Compound; Symmetry; System; Functional; Remark; Result; experiment
MoW2GeSi5; Cm; -; LDA (VWN); -; density of states within about 0.4 eV of the Fermi level 0.154 states/eV per atom; -
GaAlNP; P3m1; -; DFT-LDA; without LO-TO splitting; highest zone-center phonon 712 cm⁻¹; -
RuRhCoAl3; Amm2; neutral V_{Al} (next to 6 Al, 2 Co, 2 Rh and 4 Ru), periodic cell with 24 atoms; DFT (PBEsol); -; "mean outward shift of the defect site's first shell of neighbours -0.020 Å; largest shift of a host atom 0.076 Å"; -
Hf2TiC3 (10-10); P-3m1; slab thickness = 8.3 Å; DFT (PBEsol); -; work function 3.7 eV; -
MoSSe; -; two-dimensional crystal, with +1% equibiaxial strain applied in the sheet plane; HSE06 hybrid DFT; doubtful; ionization energy 5.8 eV; -
YSc2In2N5; Imm2; (010) surface, 6.9 Å film; r²SCAN+rVV10; -; ionization energy 4.0 eV; -
SiC3O8; C2; -; DFT (PBEsol); -; electron effective mass 2.66 electron masses; -
IrAl; -; film, in (110) orientation,, thickness of about 11 Å, with substitution of the outermost Al by Ga; DFT (PBEsol); -; "mean distance to the nearest neighbour 2.544 Å; height between the outermost atoms 8.914 Å; distance from a replaced site to the nearest atom of the rest of the film 2.610 Å"; -
Ti2GeSiO8; C2; -; r2SCAN meta-GGA; -; volume 20 Å³ per atom; -
TiMoS4; P-6m2; P_{S} (next to 3 Mo), 1 of 16 replaced; PBE+D3(BJ); -; density of states within about 0.4 eV of the Fermi level 0.366 states/eV per atom; -
AlIn4GaSe6; -; two-dimensional crystal; DFT (PBEsol); doubtful; ionization energy 5.9 eV; -
TiTaSi2 (100); Immm; slab thickness = 3.6 Å; DFT-LDA; doubtful: it includes the strain energy of another functional's geometry; surface energy 2.4 J/m²; -
GaInAsBi; P3m1; -; DFT-LDA; -; "lattice constant a 4.333 Å; lattice constant c 7.135 Å; density 6.706 g/cm³; mean distance to the nearest neighbour 2.554 Å; shortest distance between two atoms 2.448 Å"; -
ordered TiGa0.25Al0.75; Pmmm; -; DFT (PBE); -; density of states within about 0.4 eV of the Fermi level 0.860 states/eV per atom; -
Hf3Co2Si3; Cmcm; -; r2SCAN meta-GGA; -; "lattice constant a 3.800 Å; lattice constant b 9.900 Å; lattice constant c 12.71 Å; density 10.24 g/cm³; mean distance to the nearest neighbour 2.433 Å; mean distance from Co to its 4 nearest neighbours 2.302 Å"; -
ordered PbSe0.5Te0.5 (11-20); R-3m; slab thickness = 8.9 Å; DFT-LDA; -; electron affinity 4.0 eV; -
monoclinic gallium sesquisulfide; Cc; neutral V_{S} (site 2 of 3), Ga-rich environment, 30 atoms per supercell; PET-OMat-S (machine-learned potential); -; formation energy 1.6 eV; -
phenacite-type germanium(IV) nitride (0001); -; slab thickness = 4.7 Å; HSE06@PBE; -; theoretical smallest direct gap 1.377 eV; -
ordered W0.5Mo0.5S2; C2/m; two-dimensional crystal, thickness of 2 layers; optB86b-vdW; -; theoretical smallest direct gap 1.654 eV; bulk W0.5Mo0.5S2 (alloy, P63/mmc): smallest direct gap = 1.92 eV (80 K, reflectance)
anti-CdI2-type dititanium oxide (10-11); -; slab thickness = 11.4 Å; DFT (PBE); -; work function 3.5 eV; -
ordered Al0.75In0.25 (100); I4/mmm; slab thickness = 8.4 Å; DFT-LDA; -; work function 4.4 eV; -
ordered Cd0.2Zn0.8Se (11-20); R3m; slab thickness = 4.1 Å; rev-vdW-DF2; -; electron affinity 3.8 eV; -
TlGaPAs (11-20); P3m1; slab thickness = 8.2 Å; DFT (PBEsol); -; electron affinity 4.1 eV; -
WSTe; P-6m2; neutral V_{W} (next to 6 Te), periodic cell with 36 atoms; PBE+rVV10L; doubtful; "net spin moment of the cell 0.370 μB; largest spin moment on one atom 0.036 μB"; -
Hf2Nb4B2C3; C2; -; PET-OMat-S (machine-learned potential); -; volume 13 Å³ per atom; -
ordered Ge1.5Si1.5N4; P-6; O_{N} (next to 3 Ge), O doping level: 6.25%; MS2; doubtful; "net spin moment of the cell 0.333 μB; largest spin moment on one atom 0.027 μB"; -
TiOCl (titanium(III) oxychloride); Pmmn; -; MACE-MPA-0 (machine-learned potential); doubtful: it includes the strain energy of another functional's geometry; formation energy -2.4 eV per atom; formation enthalpy = -2.6 eV/atom (298 K)
SnSi5; I-4m2; -; DFT (PBE); -; "theoretical widest gap near the Fermi level 0.292 eV; theoretical gap between filled and empty levels 0.292 eV"; -
Ga3PAs2 (100); I-4m2; slab thickness = 7.9 Å; r²SCAN+D3(BJ); -; electron affinity 4.0 eV; -
Ru7Au; C2/m; pair in the close arrangement; TPSS; -; density of states within about 0.4 eV of the Fermi level 0.965 states/eV per atom; -
W2MoS6; Cm; -; rev-vdW-DF2; -; theoretical band gap 0.9 eV; -
ordered InP0.5As0.5 (110); I-42d; slab thickness = 17.2 Å; PET-OMat-S+D3(BJ) (machine-learned potential); -; surface energy 0.7 J/m²; -